1. Ru(CO)6(BF4)2 in I4/m: r²SCAN+rVV10 dE_g/dP 35.1 meV/GPa, calculated band-gap deformation potential dE_g/d ln V -0.64 eV, calculated volume deformation potential of the minimum direct band gap -0.65 eV, bulk modulus (K) 18.1 GPa
2. CuZrTe2 in P21/m: HSE06 calculated band-gap energy 0.0 eV
3. Sc2CS in P63/mmc: r2SCAN Sc 3d partial density of states at the Fermi level per eV per Sc atom 0.021, C 2p partial density of states at the Fermi level per eV per C atom 0.009, S 3p partial density of states at the Fermi level per eV per S atom 0.008
4. MnScSe3 in R-3: r2SCAN E_f -1.3 eV per atom
5. Li4CuH5 in R-3m: r2SCAN mean net atomic charge of Li from Bader analysis 0.87 e, mean net atomic charge of Cu from Bader analysis 0.33 e, mean net atomic charge of H from Bader analysis -0.76 e
6. Tm3FeSi3 in C2/m: r2SCAN V/N 19 Å^3/atom
7. CeErS3 in P21/m: r2SCAN V/N 23 Å^3/atom [experiment: CeErS3 (Pnma): volume = 23.05 Å³/atom (193 K, diffraction)]
8. La2Pt2Au in P4/mbm: r2SCAN resistivity × MFP, worst axis 18.5 ×10⁻¹⁶ Ω m²